Simulation summary

crystal & space group & system & lab value & theory & remark & result \\
\hline
orthorhombic Au1 K2 P1 & Cmcm, orthorhombic & - & volume 27.90 Å³/atom (diffraction) & PET-OMAD-S (machine-learned potential) & - & average volume per atom 27 Å^3/atom \\
rhombohedral Al1 In1 O3 & R3m, rhombohedral & -1.2% (0001) biaxial strain & - & DFT (PBEsol) & - & speed of sound (shear waves, polycrystal) 3.927 km/s; Debye characteristic temperature from elastic data 592.9 K \\
tetragonal Cd2 Ge2 Sr1 & I4/mmm, tetragonal & - & - & DFT (PBEsol) & without LO-TO splitting & maximum zone-center phonon frequency (no LO-TO splitting) 211 cm^-1 \\
AlB2-type niobium diboride & P6/mmm, hexagonal & under uniaxial strain of -1% in the [0001] direction & unstrained NbB2 (AlB2 type, P6/mmm): a = 3.086, c = 3.318 Å; unstrained NbB2 (hexagonal, P6/mmm): density 6.98 g/cm³ & DFT (PBEsol) & - & unit cell dimension a 3.103 angstrom; unit-cell parameter c 3.259 angstrom; crystallographic density D$_x$ 6.999 g/cm^3; mean distance to the closest neighbouring atom 2.002 angstrom; minimum first-shell distance around Nb 2.422 angstrom; distance from Nb to its farthest first-shell neighbor 2.422 angstrom \\
cubic F3 I1 Rb4 & Pm$\bar{3}$m, cubic & - & - & DFT-LDA & - & bulk modulus B$_0$ 21 GPa \\
hexagonal Ge1 Mg1 Sr1 & P$\bar{6}$m2, hexagonal & - & - & DFT (PBEsol) & - & average DOS within approximately ±0.2 eV of the Fermi level 0.529 states/eV per atom; mean carrier speed at the Fermi energy 2.903 10⁵ m/s; Voigt–Reuss–Hill shear modulus 22.67 GPa; VRH Young's modulus 56.34 GPa; C$_{11}$ 87.70 GPa; C$_{12}$ 29.42 GPa \\
rhombohedral ordered Cd$_{0.5}$Zn$_{0.5}$Se & R3m, rhombohedral & - & - & optB88-vdW & without LO-TO splitting & maximum zone-center phonon frequency (no LO-TO splitting) 201 cm^-1 \\
A-type lanthana & - & under an applied pressure of 2 GPa & La2O3 (Ia-3) at ambient pressure: volume 18.62 Å³/atom (diffraction) & PET-OMAD-S (machine-learned potential) & doubtful: it relaxed to a cell whose proportions differ from the given one's by over 8% & average volume per atom 16 Å^3/atom \\
hawleyite (cadmium sulphide) & - & +1.2% (001) biaxial strain & unstrained CdS (P63mc): hole mass 0.8 m_e (density-of-states) & PBEsol+D3 & - & m$_h$* (harmonic average over directions) 0.300 m₀; strain-induced change in total energy 1.034 meV per atom; mean biaxial stress (tension positive) 0.552 GPa \\
orthorhombic CsO (cesium peroxide) & Immm, orthorhombic & - & volume 26.11 Å³/atom (diffraction) & r2SCAN meta-GGA & - & average volume per atom 26 Å^3/atom \\
alpha-Zr & P63/mmc & at 2 GPa & Zr (P63/mmc) at ambient pressure: resistivity 41 μΩ cm (293 K, soft) & r2SCAN meta-GGA & - & electrical resistivity at 300 K 41 μΩ cm \\
Hf2ZrTiN4 & I-4m2 & - & - & DFT (PBEsol) & - & C$_{33}$ 600.5 GPa; C$_{44}$ 132.4 GPa; Poisson's ratio ν$_H$ in the Hill approximation 0.246; polycrystalline longitudinal elastic wave velocity v$_l$ 6.988 km/s; speed of sound (shear waves, polycrystal) 4.057 km/s; Debye characteristic temperature from elastic data 601.5 K \\
trigonal As2 O6 Sr1 & P$\bar{3}$1m, trigonal & - & - & DFT (PBEsol) & - & average volume per atom 13 Å^3/atom \\
Cu & Fm-3m & +1.6% biaxial strain in the (001) plane & unstrained Cu (Fm-3m): band gap 0 eV (a metal, no gap) & r2SCAN meta-GGA & - & calculated E$_g$ 0.0 eV \\
V2WCN2 & P3m1 & - & - & PET-MAD-S 1.6 (machine-learned potential) & - & bulk modulus B$_0$ 303 GPa \\
tetragonal RuS$_2$ (ruthenium disulfide) & P4$_2$/mnm, tetragonal & - & RuS2 (Pa-3): formation enthalpy -47 kcal/mol, or -0.679 eV/atom (298 K) & MACE-MPA-0 (machine-learned potential) & - & ΔE$_f$ -0.3 eV/atom \\
cubic B1 In3 P4 & P$\bar{4}$3m, cubic & - & - & DFT (PBEsol) & - & polycrystalline longitudinal elastic wave velocity v$_l$ 5.398 km/s; speed of sound (shear waves, polycrystal) 2.954 km/s; Debye characteristic temperature from elastic data 354.5 K \\
hexagonal ordered Mg$_{0.5}$Zn$_{0.5}$O & P$\bar{6}$m2, hexagonal & under uniaxial strain of +1% in the [1$\bar{1}$00] direction & - & rigid-ion Morse (force field) & - & lowest zone-center optical phonon frequency (negative if imaginary) 218.5 cm^-1 \\
hexagonal Cu6 Pt1 Rh1 & P$\bar{6}$m2, hexagonal & - & - & DFT (PBEsol) & - & C$_{33}$ 317.2 GPa; C$_{44}$ 42.72 GPa; Poisson's ratio ν$_H$ in the Hill approximation 0.389; polycrystalline longitudinal elastic wave velocity v$_l$ 4.712 km/s; speed of sound (shear waves, polycrystal) 2.011 km/s; Debye characteristic temperature from elastic data 294.3 K \\
layered LCO & - & under an applied pressure of 6 GPa & LiCoO2 (R-3m) at ambient pressure: volume 8.04 Å³/atom (298 K, diffraction) & WC & - & average volume per atom 8 Å^3/atom \\
rock-salt scandium monoselenide & - & - & - & DFT-LDA & - & average DOS within approximately ±0.2 eV of the Fermi level 0.550 states/eV per atom; mean carrier speed at the Fermi energy 7.113 10⁵ m/s \\
hexagonal BN (boron nitride) & P$\bar{6}$m2, hexagonal & - & - & GFN1-xTB (tight binding) & - & total energy per atom referenced to the wurtzite (B4) structure 92.61 meV per atom \\
Heusler LiPd$_2$Ge & - & under uniaxial strain of -1% in the [001] direction & - & PET-MAD-S 1.6 (machine-learned potential) & - & lowest zone-center optical phonon frequency (negative if imaginary) 115.4 cm^-1 \\
anhydrite (CaSO4) & Cmcm & - & - & r2SCAN meta-GGA & - & calculated E$_g$ (direct) 7.424 eV \\
tetragonal B2 Co2 La1 & I4/mmm, tetragonal & - & band gap 0 eV (metallic, no gap) & PBEsol+SOC & - & calculated E$_g$ 0.0 eV \\
γ-titanium aluminide & P4/mmm, tetragonal & - & TiAl (phase not stated): resistivity 48.5 μΩ cm (fused sample) & r2SCAN meta-GGA & - & electrical resistivity at 300 K 17 μΩ cm \\
Al2BAs3 & I-4m2 & - & - & DFT (PBEsol) & doubtful & κ$_L$ along the c axis at room temperature 26.93 W m⁻¹ K⁻¹ \\
InP (indium phosphide) & - & - & band gap 1.34 eV (zinc blende, 300 K) & GW (G0W0 from PBE) & - & calculated E$_g$ (direct) 1.178 eV \\
CsCl-type ScRu & - & - & density 7.4 g/cm³ (B2), a = 3.203 Å (diffraction) & DFT (PBEsol) & - & crystallographic density D$_x$ 7.617 g/cm^3; mean distance to the closest neighbouring atom 2.745 angstrom; unit cell dimension a 3.169 angstrom; average Ru-site bond length (8 nearest neighbors) 2.745 angstrom \\
cubic Ba1 K1 & Pm$\bar{3}$m, cubic & - & - & DFT (PBEsol) & - & average volume per atom 65 Å^3/atom \\
trigonal Al2 As2 In1 P1 & P3m1, trigonal & under uniaxial strain of -1.5% in the [1$\bar{1}$00] direction & - & PET-OMat-S (machine-learned potential) & - & strain-induced change in total energy 1.525 meV per atom; longitudinal stress in uniaxial tension (+) or compression (−) -1.346 GPa \\
CdTe (cadmium telluride) & - & under an applied pressure of 3 GPa & CdTe (cubic, F-43m) at ambient pressure: band gap 1.44 eV (direct) & PBE0 & - & calculated E$_g$ 2.4 eV \\